## Cs2SnBr6 (space group Fm-3m)
PW91 results
computed direct gap E_g,dir: 1.444 eV

## cubic perovskite CaSnO3 (space group Pm-3m)
GW (G₀W₀@PBE) results
computed direct gap E_g,dir: 3.821 eV

## TiSc2SrO6 (space group P4/mmm)
DFT (r2SCAN) results
computed direct gap E_g,dir: 0.406 eV

## SiO2 (space group P6222), +1.5% shear strain between [1-100] and [11-20]
HSE06@PBE results
computed direct gap E_g,dir: 7.680 eV
experiment: unstrained SiO2 (P42/mnm): optical gap 8.75 eV (single crystal, 290 K, optical absorption threshold)

## InGaSSe (space group P3m1), +1.2% biaxial strain in the (0001) plane
DFT (LDA) results
computed direct gap E_g,dir: 0.236 eV

## Ti2ZrHfO8 (space group I-4m2)
PW91 results
computed direct gap E_g,dir: 3.444 eV

## ordered Cd0.5Zn0.5Te (space group R3m)
HSE06@PBE results
computed direct gap E_g,dir: 1.335 eV

## MoW3S3Se5 (space group P3m1), -2.4% isotropic strain within the (0001) plane
GFN1-xTB (tight binding) results
computed direct gap E_g,dir: 1.085 eV

## 8H-ZnS, (0001)-plane biaxial strain: -4.5%, cell clamped out of plane
DFT-PBEsol results
computed direct gap E_g,dir: 2.333 eV
experiment: unstrained ZnS (8H, P63mc): band gap 3.83 eV

## Ge5SiN8 (space group I-4), -1.5% biaxial strain in the (100) plane
HSE06@PBE results
computed direct gap E_g,dir: 3.875 eV

## SnGe3Te4 (space group R3m)
optB88-vdW results
computed direct gap E_g,dir: 0.265 eV

## ScYO3 (space group Imma)
WC results
computed direct gap E_g,dir: 3.495 eV

## PtZrS4 (space group C2/m), (100)-plane biaxial strain: +1.5%, cell clamped out of plane
HSE06@PBE results
computed direct gap E_g,dir: 1.621 eV

## ordered In0.125Ga0.875P (space group P3m1), +2% isotropic strain within the (0001) plane
HSE06@PBE results
computed direct gap E_g,dir: 1.468 eV

## Al2LuLaO6 (space group R32), +1% isotropic strain within the (0001) plane
PBE0@PBE results
remark: doubtful
computed direct gap E_g,dir: 7.586 eV

## NbGaSr2O6 (space group P4/mmm)
DFT-PBEsol results
computed direct gap E_g,dir: 1.472 eV
experiment: NbGaSr2O6 (I4/m): band gap 3.8 eV (powder, diffuse reflectance)

## TiSc2PbO6 (space group R32), at a pressure of 6 GPa
DFT-PBE results
computed direct gap E_g,dir: 1.821 eV

## rock salt RbBr (space group Fm-3m), (110)-plane biaxial strain: +3%, cell clamped out of plane
GW (G₀W₀@PBE) results
computed direct gap E_g,dir: 6.491 eV
experiment: unstrained RbBr (rocksalt, Fm-3m): band gap 7.4 eV

## Lu2MgO4 (space group I4/mmm), at a pressure of 3 GPa
HSE06@PBE results
computed direct gap E_g,dir: 5.495 eV

## WMoS2Se2 (space group P3m1), at 2 GPa
GW (G₀W₀@PBE) results
computed direct gap E_g,dir: 1.657 eV
experiment: WMoS2Se2 (alloy, P63/mmc): optical gap 1.74 eV (nanostructure, UV-Vis absorbance)

## rutile (TiO2), +2.4% isotropic strain within the (110) plane
HSEsol results
computed direct gap E_g,dir: 3.142 eV
experiment: unstrained TiO2 (rutile, P42/mnm): smallest direct gap 3.2 eV

## GaInY2O6 (space group P-6m2), +3.6% [11-20]/[0001] shear strain
DFT (LDA) results
computed direct gap E_g,dir: 2.307 eV

## Al3ScO6 (space group R3)
revPBE results
computed direct gap E_g,dir: 5.221 eV

## Hf2SrBaO6 (space group Fm-3m), -1.2% isotropic strain within the (001) plane
HSE06@PBE results
computed direct gap E_g,dir: 5.438 eV

## ordered Cd0.5Zn0.5Se (space group R3m)
PBE0@PBE results
computed direct gap E_g,dir: 2.279 eV
experiment: Cd0.5Zn0.5Se (alloy, F-43m): band gap 2.1 eV (experimental value quoted from Adachi's 2009 compilation)

## Hf2In2O7 (space group Fd-3m), at a pressure of 6 GPa
HSE06@PBE results
computed direct gap E_g,dir: 1.987 eV

## ordered Sn0.1Si0.4Ge0.5 (space group I-4m2)
GFN1-xTB (tight binding) results
computed direct gap E_g,dir: 0.276 eV

## AlYLa2O6 (space group C2/m), fixed La2ScAlO6 cell
mBJ results
computed direct gap E_g,dir: 4.433 eV

## CdBaF4 (space group R-3m)
WC results
computed direct gap E_g,dir: 4.338 eV

## Sn3HfO8 (space group Pmmm), +3% isotropic strain within the (010) plane
DFT-PBE results
computed direct gap E_g,dir: 0.517 eV

## GaBP2 (space group R3m)
HSEsol results
computed direct gap E_g,dir: 2.023 eV

## ZnSiN2 (space group R-3m), -3% biaxial strain in the (0001) plane, other dimensions held
HSE06@PBE results
computed direct gap E_g,dir: 4.617 eV